Task: estimate the LDA+U result for a two-dimensional structure of PuBr3 (plutonium(III) bromide) (Cmcm, No. 63) (2-layer stack).
Answer: E_vac − E_CBM 4.91 eV

Q: What does r2SCAN+rVV10 give for the (11-20) surface of La2AsSb (P63/mmc, No. 194) (film 11.0 angstroms in thickness)?
A: The γ_surf is 1.12 J/m2.

Q: What does HSE06+D3 give for Sr2SeBr2 (R-3m)?
A: The length of lattice vector a is 4.486 Å, the unit-cell parameter c is 29.88 Å, the density ρ is 3.961 g/cm^3, the avg. NN distance r_NN is 3.058 Å and the mean spacing of neighbouring layers is 9.959 Å.

Q: What does HSEsol give for V(Ca)× in Ca2Ir4NiP3 (P-4m2, No. 115) (supercell of 30 atoms)?
A: The D(E) averaged from about 0.4 eV below to about 0.4 eV above E_F is 0.413 states/eV per atom.

Q: What does OFR2 give for Br substituting for Se (site 2 of 4) in Mg3Cd3S2Se4 (Cm) (1 in 12)?
A: The computed largest energy gap near the Fermi level is 1.751 eV and the computed electronic gap between occupied and empty levels is 0.000 eV.

Task: estimate the r2SCAN result for Ru(Au) in delta-AuSn (P63/mmc, No. 194) (1 in every 16 substituted) (remark: doubtful).
Answer: substitutional energy 0.37 eV

Q: What does rev-vdW-DF2 give for W4S3Te5 (Cm, No. 8)?
A: The heat of formation is -0.36 eV/atom.

Task: estimate the mTASK result for AuAgCu2 (Pmmm, No. 47).
Answer: computed bandgap 0.00 eV

Task: estimate the PBEsol result for MgZnCdHgTe4 (I-4).
Answer: electron band mass 0.07 mₑ

Task: estimate the PET-OMat-S (machine-learned potential) result for Zr2ZnIn (I4/mmm).
Answer: bulk modulus K 92 GPa

Q: What does r2SCAN give for Na substituting for Pt (next to 12 Pt) in Pt7Cu (Fm-3m) (1 in 28)?
A: The length of lattice vector a is 7.814 Å, the average distance from the impurity site to the 12 nearest atoms is 2.754 Å and the per-atom volume change ΔV/V_0 is 0.064 %.

Q: What does rVV10 give for a two-dimensional structure of TiPtSe4 (C2/m, No. 12) (1-layer-thick film)?
A: The ionization potential is 5.46 eV.

Task: estimate the HSE06 result for the (100) surface of PdF4 (Fdd2) (13.8 Å film) (remark: doubtful: the k-points may have missed a band edge, or a crossing of bands).
Answer: ionization potential 10.20 eV

Task: estimate the PBEsol+DMFT result for D03 Fe3Ge.
Answer: largest paramagnetic-state d-shell local moment at long times 2.403 μ_B and instantaneous d-shell moment (maximum over sites) 2.646 μ_B

Experimentally, undoped Ag2GeS3 (Cmc21) has a band gap of 1.98 eV (optical absorption edge).
Q: What does HSE06 give for Cd(Ag) in Ag2GeS3 (Cmc21, No. 36) (doped with 8.33% cadmium)?
A: The computed largest energy gap near the Fermi level is 1.317 eV and the computed electronic gap between occupied and empty levels is 0.000 eV.

Q: What does r2SCAN give for Hg substituting for Zn in Pt5PdZn2 (Pbam) (1 in 8)?
A: The length of lattice vector a is 5.516 Å, the cell parameter along the b axis is 11.06 Å, the unit-cell parameter c is 3.917 Å, the average distance from the impurity site to the 12 nearest atoms is 2.820 Å and the per-atom volume change ΔV/V_0 is 1.432 %.